orthorhombic CaTiN2 in Pmmn, (100) slab, 7.2 Å thin film by r2SCAN+rVV10 → calculated direct band gap 2.132 eV
tetragonal HfFeGe in P4/nmm, (001) slab, 6.2 Å thin film by HSE06 hybrid DFT → calculated direct band gap 1.151 eV
orthorhombic Pb2CdS3 in Immm by HSE06@PBE → calculated direct band gap 1.724 eV
monoclinic Pb2HgS3 in C2/m, (001) slab, 12.0 Å thin film by LAK → calculated direct band gap 1.775 eV
Ga4AlP4As in I-4m2, (100) surface, 5.8 Å film by HSE12 → calculated direct band gap 1.535 eV
monoclinic W3Mo2S10 in Cm, 2D sheet, 1L by HSE06+D3(BJ) → calculated direct band gap 2.211 eV
SrTiN2 in P4/nmm, (100) surface, 17.3 Å film by HSE06 hybrid DFT → calculated direct band gap 2.297 eV; vs observed: bulk SrTiN2 (P4/nmm): band gap 1.63 eV (polycrystal, optical absorption edge)
tetragonal AgCd2AlS4 in I-42m, (100) slab, 8.6 Å thin film by HSE03 → calculated direct band gap 2.316 eV